Calculated properties

Compound  Symmetry  System  Theory  Remark  Result  measured
WTeS  C2/m  two-dimensional crystal, 1 layer thick  vdW-DF2  -  ionisation energy 5.04 eV  -
ordered Si0.5Sn0.5(0001) surface  P-6m2  slab thickness 21.1 Å, H-passivated  HSE06  -  CBM depth below vacuum 3.97 eV  -
TiZrSe3Te  Pm  two-dimensional crystal, thickness of 5 layers  PBE+D3(BJ)  doubtful: differences from other cells or methods may come from unequal k-meshes, smearings or other settings  density of states within about 0.2 eV of the Fermi energy 0.273 states/eV per atom  -
HfCu2P2  P-3m1  -  PBEsol  -  lattice constant a 3.759 Å; length of lattice vector c 6.068 Å; ρ_calc 8.220 g/cc; mean distance to the closest neighbouring atom 2.350 Å; smallest interatomic separation 2.277 Å  a = 3.799, c = 6.16 Å (powder)
Zn2Ge2AsP3  C2  -  r²SCAN+D3(BJ)  -  V/N 20.2 Å^3/atom  -
Al3In  I4/mmm  neutral In vacancy, 36-atom cell, In-rich  PBEsol  -  formation enthalpy 0.45 eV  -
Ge3Sn2SiN8  Pm  -  PBE  doubtful: the cell and its end members may not have kept one structure  mixing enthalpy with respect to P-6 Ge3Si3N8 and P-6 Ge3Sn3N8 52.70 meV per atom  -
Pb4Te3Se  Pm-3m  -  PBE  -  ρ_calc 7.835 g/cc; mean distance to the closest neighbouring atom 3.246 Å; lattice constant a 6.491 Å; mean bond length at the Te site for 6-fold coordination 3.246 Å; mean bond length at the Se site for 6-fold coordination 3.246 Å  -
C49 TiSi2  Cmcm  (001) surface, 3.6 Å film  PBE  -  density of states within about 0.2 eV of the Fermi energy 0.752 states/eV per atom  -
CsCl-type FeCo  -  -  PBE  -  V/N 11.5 Å^3/atom  volume = 11.66 Å³/atom (diffraction)
Sb2SeTe2  R3m  -  LDA  -  V/N 29.6 Å^3/atom  Sb2SeTe2 (R-3m): volume = 30.32 Å³/atom (302 K, diffraction)
rock-salt LuN(001) surface  -  14.3 Å thick film  r²SCAN  -  CBM depth below vacuum 2.87 eV  -
ordered Hf0.5Ti0.5O2(010) surface  Pc  10.0 Å thick film  CHGNet 0.3.0 (machine-learned potential)  -  surface formation energy 1.09 J/m^2  -
AlY2Si2  Immm  Si-site Ga, with 16.7% gallium  r²SCAN  -  density of states within about 0.4 eV of the Fermi energy 0.466 states/eV per atom  -
MgI2  -  neutral I vacancy in a sheet, 36-atom cell, I-rich  LDA  doubtful: it includes the strain energy of another functional's geometry  formation enthalpy 3.79 eV  -
GaAl3B2As5P  Cm  -  PBE  -  V/N 19.6 Å^3/atom  -